DFT results

Crystal & Space group & Case & Theory & Atomic volume [Å³ per atom] & measured \\
\hline
PbTiO3 & P4mm, #99 & (001)-plane biaxial strain: +3.6% & vdW-DF-C09 & 13 & unstrained PbTiO3 (P4mm): volume = 12.63 Å³/atom (diffraction) \\
Ge5Si9 & R3m, #160 & uniaxial [0001] strain of -0.75% & DFT-LDA & 21 & - \\
ordered Ta0.4Nb0.6P & P-6m2, #187 & - & GGA-PBEsol & 16 & - \\
In5AlSb4As2 & Cm, #8 & - & GGA-PBEsol & 31 & - \\
Au2CuSn3 & P-3m1, #164 & uniaxial [1-100] strain of -2% & GGA-PBEsol & 21 & - \\
GaAlP2 & P-4m2 & - & r²SCAN & 20 & - \\
Ir2Co5Ni & C2/m, #12 & uniaxial [100] strain of -0.8% & MACE-MPA-0 (machine-learned potential) & 12 & - \\
In7P5As2 & R3m, #160 & (0001)-plane biaxial strain: +1.5% & SevenNet-0 (machine-learned potential) & 28 & - \\